Benchmark for SrCu2(BO3)2 (I4/mcm)

Volume
- calculated, r²SCAN: 12.3 Å³/atom
- calculated, r²SCAN+U: 12.28 Å³/atom
- experiment: 12.25 Å³/atom (diffraction)